SnGeSi8 [R3m]
functional: PET-OMAD-S (machine-learned potential)
remark: without LO-TO splitting
highest Γ-point phonon frequency: 478 cm-1

Mg3O4Zn [Imm2, #44], -2% axial strain in the [100] direction
functional: PBE
remark: without LO-TO splitting
highest Γ-point phonon frequency: 549 cm-1

Se2TeZn3 [Imm2, #44]
functional: Stillinger-Weber (force field)
remark: without LO-TO splitting
highest Γ-point phonon frequency: 324 cm-1

PtSe2 [P-3m1], on the lattice of PtS2
functional: PBE+D3(BJ)
remark: without LO-TO splitting
highest Γ-point phonon frequency: 242 cm-1

AlIn2PSb2 [I-4m2, #119]
functional: PET-MAD-S 1.6 (machine-learned potential)
remark: without LO-TO splitting
highest Γ-point phonon frequency: 322 cm-1

zinc blende CdSe, at 2 GPa
functional: PBEsol+D3(BJ)
remark: without LO-TO splitting
highest Γ-point phonon frequency: 200 cm-1
observed: CdSe (zincblende, F-43m) at ambient pressure: zone-centre TO phonon = 169 cm⁻¹ (300 K)

Ta2SiGe [Pmmm]
functional: PET-OMAD-S (machine-learned potential)
remark: without LO-TO splitting
highest Γ-point phonon frequency: 356 cm-1

Ge2SSe, sheet, +0.5% biaxial strain in its plane
functional: PBE
remark: doubtful: it relaxed to a cell whose proportions differ from the given one's by over 8%; without LO-TO splitting
highest Γ-point phonon frequency: 300 cm-1

GePb4 [R-3m, #166]
functional: MACE-MPA-0 (machine-learned potential)
remark: without LO-TO splitting
highest Γ-point phonon frequency: 157 cm-1

Ag2GePbSe4 [I-4, #82]
functional: MACE-MPA-0 (machine-learned potential)
remark: without LO-TO splitting
highest Γ-point phonon frequency: 212 cm-1

InSn [Cmme]
functional: PBE
remark: without LO-TO splitting
highest Γ-point phonon frequency: 83 cm-1

CSTiZn [R3m, #160]
functional: SevenNet-l3i5 (machine-learned potential)
remark: without LO-TO splitting
highest Γ-point phonon frequency: 757 cm-1

N2Rb [I4/mmm, #139], +1.5% (100) biaxial strain
functional: LDA
remark: without LO-TO splitting
highest Γ-point phonon frequency: 1943 cm-1

HfO8Si2Zr [P-4m2, #115]
functional: PBEsol
remark: without LO-TO splitting
highest Γ-point phonon frequency: 867 cm-1
observed: HfO8Si2Zr (alloy, I41/amd): highest zone-centre phonon = 1014 cm⁻¹ (Raman spectroscopy)

B4N3P [Amm2]
functional: PBEsol
remark: without LO-TO splitting
highest Γ-point phonon frequency: 1095 cm-1

Al2AsSb [P3m1, #156]
functional: PBEsol
remark: without LO-TO splitting
highest Γ-point phonon frequency: 357 cm-1

AlHgInSe2Te2 [C2, #5]
functional: SevenNet-l3i5 (machine-learned potential)
remark: without LO-TO splitting
highest Γ-point phonon frequency: 328 cm-1

NiPS3 [C2/m, #12], (001)-plane biaxial strain: +1.5%, cell clamped out of plane
functional: rVV10
remark: without LO-TO splitting
highest Γ-point phonon frequency: 521 cm-1
observed: unstrained NiPS3 (monoclinic layered, C2/m): highest zone-centre phonon = 588 cm⁻¹ (Raman spectroscopy)

wurtzite AsIn [P63mc, #186]
functional: GFN1-xTB (tight binding)
remark: without LO-TO splitting
highest Γ-point phonon frequency: 232 cm-1
observed: AsIn (P63mc): highest zone-centre phonon = 217.2 cm⁻¹ (nanostructure, 78 K, Raman scattering)

AlIn2P3 [I-4m2, #119]
functional: PBE+D3(BJ)
remark: without LO-TO splitting
highest Γ-point phonon frequency: 418 cm-1

orthorhombic Se2Si [Ibam, #72], -0.75% (001) biaxial strain
functional: PBEsol+D3
remark: doubtful: it relaxed to a cell whose proportions differ from the given one's by over 8%; without LO-TO splitting
highest Γ-point phonon frequency: 506 cm-1
observed: unstrained Se2Si (bulk chain structure of edge-sharing tetrahedra, Ibam): highest zone-centre phonon = 515 cm⁻¹ (Raman)

BaSrTe6Zr2 [P-6m2, #187]
functional: PET-OMat-S (machine-learned potential)
remark: without LO-TO splitting
highest Γ-point phonon frequency: 219 cm-1

As3B7InP5 [Cm, #8]
functional: GFN1-xTB (tight binding)
remark: without LO-TO splitting
highest Γ-point phonon frequency: 746 cm-1

Ag2GeO3 [Pmmn, #59]
functional: PBEsol
remark: without LO-TO splitting
highest Γ-point phonon frequency: 796 cm-1